First-principles data

thortveitite-type Sc2Ge2O7 / CAM-B3LYP / calculated minimum vertical band gap: 9.588 eV
AuPd (I41/amd), on the lattice of PtPd / LDA (remark: doubtful) / average Fermi velocity: 3.650 10⁵ m/s
ZrAgCu4 (F-43m) / PET-OMat-S (machine-learned potential) / volume per atom: 14 Å3/atom
TaFe2Rh (I4/mmm) / PBEsol / calculated bandgap energy: 0.0 eV
CaGeS2 (Pm) / SCAN+rVV10 / mh* (harmonic average over directions): 0.284 m₀
Ba2LaBiO6 (R-3) / r2SCAN / lowest zone-center optical phonon frequency (negative if imaginary): 31.49 1/cm / orientationally averaged electronic relative permittivity εr,∞: 4.444 / long-wavelength refractive index n∞ averaged over polarisation directions: 2.108 / birefringence Δn (ne − no): -0.034
CaZn4Te5 (I-4m2) / PBEsol / lowest zone-center optical phonon frequency (negative if imaginary): 16.07 1/cm
Cs2K2ZnAs2 (R-3m) / SOGGA / volume per atom: 39 Å3/atom
VZr2Se2S4 (C2/m) / r2SCAN+D3(BJ) / mean interatomic distance between sulfur and its 3 nearest neighbouring atoms: 2.500 Å / mean interatomic distance between selenium and its 3 nearest neighbouring atoms: 2.637 Å
SrHfPd2 (P4/mmm) / MACE-MPA-0 (machine-learned potential) / bulk modulus B: 66 GPa
Au2SbAsS4 (P1), -3% biaxial strain in the (010) plane, other dimensions held / HSEsol / calculated minimum vertical band gap: 2.086 eV
Ti2MoAlC2 (P3m1) / rMS-RPBEl / calculated bandgap energy: 0.0 eV
Ca3Hf3Sb2P4 (P-1) / PBEsol / heat of formation: -1.1 eV atom⁻¹
LiSi (P3m1) / r2SCAN+D3(BJ) / heat of formation: -0.1 eV atom⁻¹ [measured: LiSi (I41/a): formation enthalpy -36.61 kJ/mol (powder, 298 K)]
ordered Hf0.5Zr0.25Ti0.25O2 (Cmm2) / r2SCAN / calculated bandgap energy: 3.0 eV
Sc2SnSb (R-3m) / r2SCAN+rVV10 / volume per atom: 25 Å3/atom